Formula & Symmetry & measured & Theory & Bulk elastic modulus [GPa] \\
\hline
Sr2Co2O5 & Ima2 & - & r2SCAN0 & 125 \\
2H-molybdenum diselenide & - & bulk modulus 45.7 GPa (2H, high-pressure X-ray diffraction) & revPBE+D3 & 68 \\
hexagonal zinc sulphide & - & bulk modulus 76 GPa (single crystal) & revPBE & 64 \\
tetragonal tungsten disilicide & No. 139 & bulk modulus 222 GPa & PBEsol & 234 \\